{"formula": "Rb₂PdOSe", "sg": "Imm2", "case": "under +5.4% shear between [010] and [001]", "xc": "DFT-HSE06", "computed energy gap [eV]": 2.23}
{"formula": "Ba₂SrIn₂As₂P₂", "sg": "Cm", "xc": "SOGGA", "average volume per atom [Å³ per atom]": 27.8}
{"formula": "KMgTlF₄", "sg": "I4mm", "xc": "DFT-HSE06", "computed energy gap [eV]": 5.13}
{"formula": "Sr₂PtNi₃", "sg": "R3̄m", "case": "same cell size and shape as Sr₂PtPd₃", "xc": "SCAN+rVV10", "density of states within about 0.2 eV of the Fermi energy [states/eV per atom]": 0.971}
{"formula": "HfZrS₃Se", "sg": "Pm", "xc": "rVV10", "remark": "without LO-TO splitting", "maximum zone-center phonon frequency (no LO-TO splitting) [1/cm]": 305}
{"formula": "TiNb₃S₈", "sg": "R3m", "xc": "rVV10", "average volume per atom [Å³ per atom]": 20.0}
{"formula": "ordered MgTe₀.₂₅Se₀.₇₅", "sg": "Pm3̄m", "case": "under biaxial strain of -2% in the (111) plane", "xc": "PET-OMat-S (machine-learned potential)", "remark": "without LO-TO splitting", "maximum zone-center phonon frequency (no LO-TO splitting) [1/cm]": 278}
{"formula": "La6Al3Zn2Cd", "sg": "Cmmm", "xc": "PET-MAD-S 1.6 (machine-learned potential)", "enthalpy of formation [eV/atom]": -0.35}
{"formula": "Sn₃Si₂Ge", "sg": "Imm2", "xc": "DFT-r2SCAN", "computed energy gap [eV]": 0.46}
{"formula": "Sr₂IrRuFe₂Ge₄", "sg": "C222", "xc": "DFT-HSE06", "density of states within about 0.4 eV of the Fermi energy [states/eV per atom]": 0.328, "highest phonon frequency at q = 0 for the cell used in the calculation [1/cm]": 247.5}
{"formula": "RaP₂O₆", "sg": "P3̄1m", "xc": "DFT-PBEsol", "ε_s": 10.4}
{"formula": "Zr2S3Se", "sg": "Pm", "xc": "r2SCAN+rVV10", "frequency of the lowest Γ-point optical mode (negative values denote imaginary frequencies) [1/cm]": 69.17}
{"formula": "SnSi2Ge3", "sg": "P3m1", "xc": "DFT-PBEsol", "enthalpy of formation [eV/atom]": 0.08}
{"formula": "Pb₅SnS₅Te", "sg": "P3m1", "xc": "DFT-r2SCAN", "frequency of the lowest Γ-point optical mode (negative values denote imaginary frequencies) [1/cm]": 17.80}
{"formula": "Ca2Ge", "sg": "Fm-3m", "experiment": "Ca2Ge (P63mc): volume = 31.39 Å³/atom (diffraction)", "xc": "optB86b-vdW", "average volume per atom [Å³ per atom]": 30.4}
{"formula": "Sr2PdPtAs2", "sg": "Pc", "xc": "r2SCAN+D3(BJ)-ATM", "enthalpy of formation [eV/atom]": -1.14}
{"formula": "In2Si2O7", "sg": "C2/m", "case": "-2% uniaxial strain along [001]", "experiment": "unstrained In2Si2O7 (C2/m): highest zone-centre phonon = 1175 cm⁻¹ (infrared spectroscopy)", "xc": "DFT-r2SCAN", "remark": "without LO-TO splitting", "maximum zone-center phonon frequency (no LO-TO splitting) [1/cm]": 1162}
{"formula": "rutile-type ZrO₂", "case": "under 2 GPa pressure", "experiment": "ZrO2 (cubic, Fm-3m) at ambient pressure: thermal conductivity = 2.09 W/(m K) (ceramic, approximate), thermal conductivity = 2 W/(m K) (ceramic); ZrO2 (phase not stated) at ambient pressure: thermal conductivity = 2 W/(m K) (typical value)", "xc": "PET-OMat-S (machine-learned potential)", "frequency of the lowest Γ-point optical mode (negative values denote imaginary frequencies) [1/cm]": 58.77, "average lattice thermal conductivity at 300 K [W/(m·K)]": 14.67, "κ_L (⊥ c, 300 K) [W/(m·K)]": 12.88, "phonon thermal conductivity along the c-axis at 300 K [W/(m·K)]": 18.25, "average lattice thermal conductivity of the isotopically pure crystal at 300 K [W/(m·K)]": 14.85}
{"formula": "AgTe2S", "sg": "Cm", "xc": "DFT-PBEsol", "remark": "without LO-TO splitting", "maximum zone-center phonon frequency (no LO-TO splitting) [1/cm]": 249}
{"formula": "ZnHfO₃", "sg": "Amm2", "xc": "MACE-MPA-0 (machine-learned potential)", "average volume per atom [Å³ per atom]": 17.6}
{"formula": "Ag₂Ni₃Zn", "sg": "P4/mmm", "xc": "DFT-r2SCAN", "remark": "without LO-TO splitting", "maximum zone-center phonon frequency (no LO-TO splitting) [1/cm]": 254}
{"formula": "La₂AuNi₂", "sg": "Immm", "xc": "DFT-r2SCAN", "crystal density [g/cm^3]": 9.405, "average nearest-neighbor distance ⟨d_NN⟩ [Å]": 2.694, "a [Å]": 4.427, "lattice parameter c [Å]": 8.247, "average distance from the Au site to its 4 nearest neighbors [Å]": 2.756}
{"formula": "BeZn₃Se₄", "sg": "P4̄m2", "xc": "DD-RSH-CAM", "computed energy gap [eV]": 3.43}
{"formula": "NaSnAs", "sg": "P3m1", "xc": "DFT-HSE06", "bulk modulus K [GPa]": 29}
{"formula": "MnAgZnIn", "sg": "P4mm", "case": "-0.75% axial strain in the [110] direction", "xc": "DFT-HSE06", "remark": "doubtful: it relaxed to a cell whose proportions differ from the given one's by over 8%", "average volume per atom [Å³ per atom]": 17.8}
{"formula": "Ba₄AsCl₅", "sg": "Immm", "xc": "r2SCAN+D3(BJ)-ATM", "ε_s": 9.0}
{"formula": "ZnTiO₃", "sg": "Cmc2₁", "case": "+1.5% axial strain in the [010] direction", "experiment": "unstrained ZnTiO3 (R-3): band gap = 3.06 eV", "xc": "DFT-r2SCAN", "computed energy gap [eV]": 2.68}
{"formula": "NbWS₄", "sg": "P2/m", "xc": "r2SCAN+rVV10", "bulk modulus K [GPa]": 48}
{"formula": "In₂LuAlSe₂S₄", "sg": "P1", "xc": "DFT-PBEsol", "enthalpy of formation [eV/atom]": -0.98}
{"formula": "RbLaF₄", "sg": "P4/mmm", "xc": "DFT-HSE06", "remark": "doubtful: it includes the strain energy of another functional's geometry", "enthalpy of formation [eV/atom]": -3.88}
{"formula": "InFeBr₆", "sg": "P1̄", "xc": "DFT-PBEsol", "harmonic mean of the directional hole effective masses [mₑ]": 0.954, "G_H [GPa]": 17.53, "E_VRH [GPa]": 43.28, "highest phonon frequency at q = 0 for the cell used in the calculation [1/cm]": 194.3, "Poisson's ratio (Hill)": 0.234, "longitudinal sound speed in the polycrystalline material [km/s]": 3.159}
{"formula": "HgAlInSe₄", "sg": "I4̄", "xc": "DFT-r2SCAN", "harmonic mean of the directional hole effective masses [mₑ]": 0.304}